Within r2SCAN, WMnSb [F-43m] is found to have a volume of 16.9 Å³ per atom.
Within PBE, ScTa3Os2Pt2 intermetallic [No. 123] is found to have a volume of 16.8 Å³ per atom.
Within PBE, Ag2Te2S5 [No. 3] (NM calculation) is found to have a volume of 31.0 Å³ per atom.
Mg2Rh3Bi intermetallic [No. 164] was studied in r2SCAN, where its volume equals 16.0 Å³ per atom.
AlPO4 [C2/m] was studied in r²SCAN+rVV10, where its volume equals 14.3 Å³ per atom. When AlPO4 (P3121) is measured, the volume is 12.86 Å³/atom (diffraction).
AgHgSI [No. 51] was studied in r²SCAN+D4, where its volume equals 29.2 Å³ per atom. In the lab, AgHgSI (Pmma) shows a volume of 29.06 Å³/atom (diffraction).
Within r2SCAN, Ca3BN3 [No. 123] is found to have a volume of 14.6 Å³ per atom. Experimentally, Ca3BN3 (P4/mmm) has a volume of 14.78 Å³/atom (diffraction).
ordered Rb0.5K0.5GeCl3 [No. 6] was studied in r²SCAN+rVV10, where its volume equals 28.6 Å³ per atom.
Within PBE, NaIrSn3 intermetallic [No. 152] is found to have a volume of 24.1 Å³ per atom.
Na2NiCoO4 [P2/m] was studied in r²SCAN+U, where its volume equals 9.6 Å³ per atom.
Within r²SCAN+U, MgMnSi2O6 [C2/c] is found to have a volume of 10.9 Å³ per atom.
NaB2F7 [No. 15] was studied in PBE, where its volume equals 15.6 Å³ per atom.
Within r2SCAN, CsBaF3 [Cmcm] is found to have a volume of 24.2 Å³ per atom.
Cs2NiPdCl6 (cesium nickel palladium chloride) [No. 225] was studied in r²SCAN+U+rVV10, where its volume equals 24.5 Å³ per atom.
Cs3NiSiO5 [No. 9] was studied in r²SCAN+U, where its volume equals 21.7 Å³ per atom.
Within r2SCAN, ScMnCo4 intermetallic [No. 187] is found to have a volume of 13.5 Å³ per atom.
Within r²SCAN+U, NaHg2TiF6 (sodium mercury titanium fluoride) [No. 5] is found to have a volume of 17.9 Å³ per atom.
Within r2SCAN, Hg2OF2 [No. 63] is found to have a volume of 14.4 Å³ per atom.
Within PBE, HoLu(BO3)2 [No. 2] is found to have a volume of 11.2 Å³ per atom.
Na6Si2O7 [P1] was studied in r2SCAN, where its volume equals 13.4 Å³ per atom.
SmRh6InB2 (samarium rhodium indium boride) [No. 225] was studied in r2SCAN, where its volume equals 14.4 Å³ per atom.
Within PBE, Ba2ScUO6 (barium scandium uranium oxide) [No. 225] is found to have a volume of 15.7 Å³ per atom.
Within r2SCAN, YMnFeO4 (yttrium manganese iron oxide) [No. 11] is found to have a volume of 12.7 Å³ per atom.
CsNiF4 (cesium nickel fluoride) [No. 55] was studied in r2SCAN, where its volume equals 15.4 Å³ per atom.
Within r²SCAN+rVV10, Mg2NBr [R-3m] is found to have a volume of 15.1 Å³ per atom.
Within PBE, AlHF2 [No. 46] is found to have a volume of 11.2 Å³ per atom.
Sc2TaCu2P4 (scandium tantalum copper phosphide) [No. 164] was studied in r2SCAN, where its volume equals 16.4 Å³ per atom.
Within HSE06, Ba3Si2O7 [No. 5] is found to have a volume of 16.0 Å³ per atom.
Within r²SCAN+U, VF2 (vanadium(II) fluoride) [No. 164] is found to have a volume of 12.8 Å³ per atom. In the lab, VF2 (P42/mnm) shows a volume of 12.44 Å³/atom (diffraction).
SrAcMnFeO6 [No. 194] was studied in r²SCAN+U, where its volume equals 12.1 Å³ per atom.
Within r2SCAN, ThIn [I41/amd] is found to have a volume of 30.3 Å³ per atom. In the lab, ThIn (Pbcm) shows a volume of 29.22 Å³/atom (diffraction).
Within r²SCAN+rVV10, Na2O2 (sodium peroxide) [No. 71] is found to have a volume of 12.7 Å³ per atom. Experiment gives Na2O2 (P-62m) a volume of 12.48 Å³/atom (diffraction).